DFT results

[r²SCAN] Cu3 Pt2 (No. 139): lowest optical phonon at the zone centre (negative if imaginary) = 76.32 cm⁻¹
[PBEsol+U+SOC] Al3 Cu1 P2 S2 (No. 115), same cell size and shape as CuAl3P2Se2: shear modulus (Hill average) = 38.36 GPa, Young's modulus (Hill average) = 94.38 GPa, elastic constant C11 = 122.8 GPa, elastic constant C12 = 16.95 GPa, elastic constant C13 = 39.04 GPa
[rVV10] Cl4 Sb4 Se3 Te1 (No. 156): volume = 29 Å³/atom
[r²SCAN] Br3 Pb1 Tl1 (No. 62): lattice constant a = 8.442 Å, lattice constant b = 4.610 Å, lattice constant c = 17.40 Å, density = 6.390 g/cm³, mean distance to the nearest neighbour = 3.098 Å
[BLYP] Ag2 Mn1 (No. 12): net magnetic moment = 0.0 μB/atom
[r2SCAN+rVV10] Ge3 S2 Te4 (No. 156), +0.5% isotropic strain within the (0001) plane: lattice constant a = 3.686 Å, lattice constant c = 19.53 Å, density = 5.728 g/cm³, mean distance to the nearest neighbour = 2.660 Å, shortest distance from Ge to its first shell of neighbours = 2.499 Å, longest distance from Ge to its first shell of neighbours = 2.783 Å
[PBE] Fe3 Ge7 Nd3 (No. 38): volume = 19 Å³/atom
[HSE06+D3] C7H3ClN2O2 (No. 2), +0.8% [010] uniaxial strain: computed smallest direct gap = 3.908 eV
[PBEsol] Cd1 Mg3 Se6 Zn2 (No. 8): hole mass (harmonic mean over directions) = 0.410 m_e
[r2SCAN+rVV10] Re3Pt12Co (P4/mmm) (remark: doubtful: it includes the strain energy of another functional's geometry): formation energy = 0.0 eV/atom
[LDA] Al1 Mn2 Pt1 (No. 123) (remark: not the ground state): volume = 13 Å³/atom
[r²SCAN] Cr2 Ir1 O8 Sb1 (No. 65), +0.75% [001] uniaxial strain (remark: doubtful): longest distance from Cr to its first shell of neighbours = 1.985 Å, mean transverse strain = -0.229 %
[HSE06] NiAs-type MgTe (P63/mmc), +4.5% biaxial strain in the (0001) plane: computed smallest direct gap = 1.643 eV, hole mass (harmonic mean over directions) = 0.270 m_e, energy relative to the unstrained cell = 32.80 meV/atom, mean in-plane stress, positive in tension = 4.198 GPa; vs lab value: unstrained MgTe (F-43m): band gap 3.6 eV
[HISS] Sr2AsBr (R-3m): elastic Debye temperature = 218.2 K
[vdW-DF-C09] C8H18N2Se4 (No. 12): hole mass (harmonic mean over directions) = 2.385 m_e
[PET-OMat-S (machine-learned potential)] Co2 Fe1 Te4 (No. 12): shear modulus (Hill average) = 43.95 GPa, Young's modulus (Hill average) = 101.2 GPa, Poisson's ratio (Hill average) = 0.151, longitudinal speed of sound in a polycrystal = 3.606 km/s, transverse speed of sound in a polycrystal = 2.313 km/s, elastic Debye temperature = 279.8 K